Calculated properties

Calculations on NaLiTe (Pnma, No. 62) with HSE06+D3 yield a calculated band gap of 3.46 eV.
Calculations on AsSe2 (C2, No. 5) with r2SCAN+rVV10 yield a bulk modulus of 19 GPa.
With r2SCAN meta-GGA, we obtain for KNO2 (P21/c, No. 14) a volume of 17.6 Å³ per atom. Experimentally, KNO2 (Cm) has a volume of 18.41 Å³/atom (diffraction).
With r2SCAN meta-GGA, we obtain for W5FeB18 (P3m1, No. 156) a volume of 9.0 Å³ per atom.
With r2SCAN meta-GGA, we obtain for the (331) facet of L21 Cu2HfAl a work function of 4.07 eV.
Calculations on Hf3GeO8 (I-42m, No. 121) with r2SCAN meta-GGA yield an elongation of the equilibrium shape of 1, a flatness of the equilibrium shape of 1.138, a mean surface energy of the equilibrium shape of 1.56 J/m², a formation energy of a 5 nm particle of -3.169 eV per atom and a sphericity of the equilibrium shape of 0.95.
With HSE06 hybrid DFT, we obtain for HgAl2O4 (Fd-3m, No. 227) a calculated band gap of 2.92 eV.
With r2SCAN meta-GGA, we obtain for Ba2PtSn6 (P-3m1, No. 164) a shear modulus of 21 GPa and a Young's modulus of 53 GPa.
Calculations on Nb_Ge in CdIn2GeN4 (I-42m, No. 121) with a hydrogen-like model (on r2SCAN's band mass) (remark: a hydrogen-like estimate) yield a defect's donor level by HSE06, below the conduction-band bottom of 0.01 eV and a defect's deepest level by HSE06, from the nearer band edge of 0.01 eV.
With r2SCANh, we obtain for Ga2GeS (I-42d, No. 122) a net moment of 0.00 μB per atom.
With r2SCAN meta-GGA, we obtain for Ti6Al2C (P-3m1, No. 164) a volume of 15.4 Å³ per atom.
With r2SCAN meta-GGA, we obtain for v_Pd^{0} in Sc2Pd3Sn (P-3m1, No. 164) (Pd-rich) a defect formation energy of 1.30 eV.
Calculations on GdIrCu (Imma, No. 74) with r2SCAN+rVV10 (remark: the magnetic order is undecided) yield a largest atomic moment of 7.09 μB, a magnetisation of 1.64 T, a size of the spin polarisation at Fermi level of 18 % and a lead of parallel spins over the best other order of 2 meV per magnetic atom.
Calculations on the (110) facet of Ni3In (Pm-3m, No. 221) with r2SCAN meta-GGA yield a surface energy of 1.66 J/m².
Calculations on v_O^{0} in Mn3TeO6 (R-3, No. 148) with r2SCAN+U yield a change of the net moment by a vacancy of 0.00 μB.
With r2SCAN+rVV10, we obtain for the (30-1) facet of ordered CdSnAs1.5P0.5 (C2, No. 5) a surface energy of 0.73 J/m².
Calculations on Mg2AgAl (Cmcm, No. 63) with r2SCAN meta-GGA yield an energy of formation of -0.12 eV per atom.
With r2SCAN meta-GGA, we obtain for the (010) facet of KGeON (Pca21, No. 29) a surface energy of 0.26 J/m².
Calculations on Ga2SiTe (I-42d, No. 122) with HSE06 hybrid DFT yield a net moment of 0.00 μB per atom.
Calculations on Mg7NiO8 (P4/mmm, No. 123) with HSE06 hybrid DFT yield an energy of formation of -2.64 eV per atom.
With r2SCAN meta-GGA, we obtain for Heusler Pd2MnAl a volume of 14.6 Å³ per atom.
With r2SCAN+rVV10, we obtain for La2PbTe (R-3m, No. 166) a density of 7.20 g/cm³, an energy above competing phases of 13 meV/atom, a cohesive energy of 4.88 eV/atom and a states at Fermi level of 0.17 per eV per atom.
With G0W0 with the Bethe-Salpeter equation (from r2SCAN), we obtain for α-Hf2O(PO4)2 an energy of the lowest direct exciton by G0W0 and the Bethe-Salpeter equation of 6.90 eV and a calculated binding energy of the exciton that the optical gap counts of 1.34 eV.
With r2SCAN+rVV10, we obtain for TlNiS (I41/a, No. 88) an energy of formation of -0.33 eV per atom.